## Hf<sub>2</sub>GaC (R3m), at 2 GPa
DFT-PBEsol results
mean carrier speed at the Fermi energy: 5.837 10⁵ m/s

## ReTa3S6Se2 (Imm2, orthorhombic)
r2SCAN+D3(BJ) results
unit-cell edge length a: 3.293 Å
b: 24.99 Å
c-axis length: 5.700 Å
theoretical density: 7.639 g/cm^3
average nearest-neighbor distance ⟨d<sub>NN</sub>⟩: 2.452 Å
smallest first-neighbour distance of tantalum: 2.442 Å

## Ti<sub>3</sub>Cu<sub>2</sub>Al (P4/mmm)
DFT-PBEsol results
single-crystal elastic constant C33: 190.5 GPa
single-crystal elastic constant C44: 95.93 GPa
Poisson's ratio ν<sub>H</sub> in the Hill approximation: 0.319
v<sub>L</sub> (polycrystal): 6.023 km s⁻¹
shear sound speed (polycrystalline): 3.106 km s⁻¹
Debye temperature derived from elastic moduli: 425.4 K

## Bi<sub>2</sub>TeO<sub>6</sub> (Aea2), ε<sub>biax</sub> = +1.5% in the (001) plane, all other strains zero
DFT-r2SCAN results
average nearest-neighbor distance ⟨d<sub>NN</sub>⟩: 2.048 Å
smallest first-neighbour distance of oxygen: 1.877 Å
distance from oxygen to the furthest atom in its first coordination sphere: 2.455 Å

## KGaSiS<sub>4</sub> (C2)
DFT-PBEsol results
relative energy taking the I-4 atomic ordering with 100% unlike-species pairs as zero: 30.01 meV per atom
reciprocal of the direction-averaged inverse hole effective mass: 2.440 m_e

## Cu<sub>2</sub>PbSe<sub>2</sub>Te (Imm2)
DFT-PBEsol results
volume per atom: 25.3 Å³ per atom

## Y4Ga3Sn (Pmm2)
PET-OMat-S (machine-learned potential) results
remark: without LO-TO splitting
highest optical phonon frequency at Γ: 189 1/cm

## Ge<sub>4</sub>P<sub>5</sub>N<sub>3</sub> (R3), at the lattice parameters of Sn<sub>4</sub>P<sub>5</sub>N<sub>3</sub>
DFT-PBEsol results
density of states within about 0.4 eV of the Fermi energy: 0.327 states/eV per atom

## Ca<sub>2</sub>HfTiO<sub>6</sub> (I4/m), at 6 GPa
evGW0@PBEsol results
calculated energy band gap: 5.43 eV

## NbRuCoTi (F-43m)
DFT-PBEsol results
remark: not the ground state
calculated energy band gap: 0.00 eV

## CdHg<sub>3</sub>Zn<sub>4</sub>Se<sub>8</sub> (P3m1)
r2SCAN+rVV10 results
calculated direct gap E<sub>g</sub>,dir: 0.198 eV

## γ-TiCu (P4/nmm), +1.5% shear strain between [110] and [001]
SOGGA results
calculated energy band gap: 0.00 eV

## VWZr2S8 (Pmm2, orthorhombic)
r2SCAN+D3(BJ) results
theoretical density: 4.675 g/cm^3
average nearest-neighbor distance ⟨d<sub>NN</sub>⟩: 2.433 Å
unit-cell edge length a: 3.348 Å
b: 12.14 Å
c-axis length: 5.889 Å
avg. NN distance at the V site (6 neighbors): 2.402 Å

## LaRuVSi<sub>2</sub> (I-4m2)
DFT-PBEsol results
shear sound speed (polycrystalline): 2.490 km s⁻¹
Debye temperature derived from elastic moduli: 321.8 K

## Li<sub>2</sub>NbVTe<sub>4</sub> (P-6m2)
r2SCAN-L results
calculated direct gap E<sub>g</sub>,dir: 0.348 eV

## PdNiF6 (R-3), spins up-down-up-down
r2SCAN0 results
total magnetic moment per atom: 0.00 μB/atom
experiment: PdNiF6 (LiSbF6 type, R-3): saturation moment per atom = 0.177 μB (4.2 K, magnetization vs 1/H)

## Zn<sub>4</sub>O<sub>3</sub>S (I-42m)
MACE-MPA-0 (machine-learned potential) results
single-crystal elastic constant C44: 46.38 GPa
Poisson's ratio ν<sub>H</sub> in the Hill approximation: 0.355
v<sub>L</sub> (polycrystal): 5.191 km s⁻¹
shear sound speed (polycrystalline): 2.459 km s⁻¹
Debye temperature derived from elastic moduli: 342.9 K

## KNi<sub>3</sub>F<sub>10</sub> (I-42m)
PBE+U results
volume per atom: 10.6 Å³ per atom

## RhCo<sub>6</sub> (C2/m), ε<sub>biax</sub> = +1.5% in the (001) plane, all other strains zero
DFT-PBEsol results
density of states within about 0.2 eV of the Fermi energy: 1.245 states/eV per atom
spin polarisation in the vicinity of the Fermi level: -57.70 %
largest atomic spin magnetic moment: 1.712 Bohr magnetons
E<sub>strain</sub>: 7.738 meV per atom
⟨σ<sub>∥</sub>⟩ (tension positive): 7.658 GPa

## C22I14 (C2/m)
rVV10 results
remark: without LO-TO splitting
highest optical phonon frequency at Γ: 2109 1/cm

## Sr2HfBiO6 (P21/c)
MS1 results
R(589 nm): 23.98 %
refractive index n (λ = 589 nm): 2.644
optical extinction coefficient at a wavelength of 589 nm: 0.795
refractive index n (λ = 193 nm): 2.512
optical extinction coefficient at a wavelength of 193 nm: 1.133

## CaFeNiSi2 (I-4m2), -3% biaxial strain in the (001) plane
DFT-PBEsol results
volume per atom: 14.2 Å³ per atom

## Ge<sub>3</sub>Bi<sub>2</sub>Te<sub>6</sub> (R-3m)
r2SCAN+rVV10 results
volume per atom: 30.3 Å³ per atom
experiment: Ge3Bi2Te6 (R3m): volume = 28.37 Å³/atom (diffraction)

## Ni2CoSn (F-43m)
PET-OMat-S (machine-learned potential) results
remark: without LO-TO splitting
highest optical phonon frequency at Γ: 231 1/cm